DFT results

* CsOs(PO4)2 (P-3): HSE computed band-gap energy 2.32 eV
* Rb3LaPm2O6 (C2/m): HSE (remark: 4f levels left out) computed band-gap energy 4.86 eV
* NaLiCeSe3 (P21/m): HSE computed band-gap energy 1.68 eV
* ordered Na1.5Li0.5BiO3 (C2/m): r²SCAN computed band-gap energy 0.20 eV
* InVO4 (Pnc2): HSE computed band-gap energy 3.69 eV
* TiCu5Zn2 (I4/mmm): r²SCAN computed band-gap energy 0.00 eV
* AgCuSe2 (Immm): HSE computed band-gap energy 0.00 eV
* ordered NaBa0.5Ca0.5Cl3 (R3): HSE computed band-gap energy 6.73 eV
* BaMnRhAs2 (I-4m2): HSE computed band-gap energy 0.00 eV
* La2N (P-3m1): r2SCAN+rVV10 computed band-gap energy 0.00 eV
* ZrZn (Pnma): r²SCAN computed band-gap energy 0.00 eV
* C6H4ClNO3 (P21/c): r2SCAN+rVV10 computed band-gap energy 3.05 eV
* RbKZnF4 (I4mm): HSE computed band-gap energy 6.79 eV
* C13H8BrNO3S (P-1): HSE computed band-gap energy 2.59 eV
* AgAu6Zn5 (Cmmm): r²SCAN computed band-gap energy 0.00 eV
* Rb2NpI2Br4 (I4/mmm): r2SCAN+U computed band-gap energy 1.91 eV
* LiHgPu2O8 (Cmmm): HSE computed band-gap energy 0.71 eV
* BiAuOS (C2/m): r²SCAN computed band-gap energy 0.00 eV
* Cs2CeP2S7 (C2): HSE computed band-gap energy 3.32 eV
* C7H4FeN3O2S2 (P-1): HSE computed band-gap energy 3.26 eV
* NaBi3O4Cl2 (Amm2): HSE computed band-gap energy 3.53 eV; vs lab value: NaBi3O4Cl2 (alloy, I4/mmm): band gap = 3.04 eV (UV-vis diffuse reflectance)
* Li2Pb3PaS6 (C2/m): HSE computed band-gap energy 2.11 eV
* NaLiPaSe3 (P21/m): HSE computed band-gap energy 2.07 eV
* Cs4CdGe2O7 (P-1): HSE computed band-gap energy 3.72 eV